Computed values

According to r2SCAN+SOC, orthorhombic Ir3Rh (space group Fmmm, no. 69) has a calculated band gap of 0.00 eV.
According to HSEsol+SOC, orthorhombic Y8C2BiSb3 (space group Amm2, no. 38) has a calculated band gap of 0.00 eV.
According to HSE06, the (001) surface of RbHgBr3 (space group C2/m) (10.2 Å film) has a calculated band gap of 3.72 eV.
At the sX-LDA level, the (101) surface of ZnAl2Se4 (space group I-42m) (4.9 Å film) shows a calculated band gap of 1.76 eV. Experiment gives bulk ZnAl2Se4 (I-4) a band gap of 3.52 eV (13 K, optical energy gap).
According to TASK, the (101) surface of tetragonal magnesium indium selenide (MgIn2Se4) (space group I-42m, no. 121) (20.7 Å film) has a calculated band gap of 1.94 eV.
According to HSE06, the (110) surface of alpha-PbO2-type SnO2 (space group Pbcn) (11.0 Å film) has a calculated band gap of 2.87 eV. As measured, SnO2 (Pbcn) has a band gap of 3.74 eV (film, optical transmission).
At the HSE06 level, the (010) surface of monoclinic WScN3 (space group P21/m, no. 11) (3.5 Å film) shows a calculated band gap of 2.42 eV.
At the HSE06 level, the (100) surface of Mg2YAu2 (space group I4/mmm) (6.1 Å film) shows a calculated band gap of 0.00 eV.
At the r2SCAN+D3(BJ) level, a 2D sheet of monoclinic Pt3SeS5 (space group Cm, no. 8) (1 layer) shows a calculated band gap of 1.93 eV.
At the r2SCAN level, a (110) film of Sc5NiAg4 (about 9 Å thick (on the ordered crystal's own axes), with Au for the outermost Ag) shows a calculated band gap of 0.00 eV.
At the HSEsol level, tetragonal Pt2GdSi2 (space group P4/nmm, no. 129) shows a calculated band gap of 0.00 eV.
According to HSE06, cubic PbScBa6O2 (space group Fm-3m, no. 225) has a calculated band gap of 0.00 eV.
According to PBEsol, the (110) surface of monoclinic Cs3BP2 (space group C2/c, no. 15) (13.2 Å film) has a calculated band gap of 1.37 eV.
At the r2SCAN+rVV10 level, orthorhombic GePtO4 (space group Cmmm, no. 65) shows a calculated band gap of 0.00 eV.
At the M05 level, Na4MgSiGeSe6 (space group P1) shows a calculated band gap of 4.25 eV.
At the r2SCAN level, orthorhombic ZnCaO2 (space group Pnma, no. 62) shows a calculated band gap of 2.68 eV.
According to r2SCAN, the (110) surface of cubic FeMn2As (space group F-43m, no. 216) (8.0 Å film) has a calculated band gap of 0.00 eV.
According to LDA, monoclinic Cu2Rh3IrSc6 (space group Cm, no. 8) has a calculated band gap of 0.00 eV.
At the HSE06 level, the (100) surface of In2Al3N5 (space group C2) (10.9 Å film) shows a calculated band gap of 1.52 eV.
According to HSEsol, rhombohedral CuP2BiSe6 (space group R-3, no. 148) has a calculated band gap of 1.99 eV. Experimentally, CuP2BiSe6 (P-31c) has a band gap of 1.2 eV (powder, 295 K, diffuse reflectance).
According to LDA, monoclinic ordered PbS0.75Se0.25 (space group P21/m, no. 11) has a calculated band gap of 0.25 eV.
According to HSE06, the (100) surface of tetragonal Ga3NbTi4 (space group I4/mmm, no. 139) (8.7 Å film) has a calculated band gap of 0.00 eV.
According to PBEsol+DMFT, rhombohedral Al4Pd2Fe (space group R-3m, no. 166) has a calculated band gap of 0.00 eV.
At the HSE06 level, the (11-20) surface of hexagonal Ta4CN3 (space group P-6m2, no. 187) (4.4 Å film) shows a calculated band gap of 0.00 eV.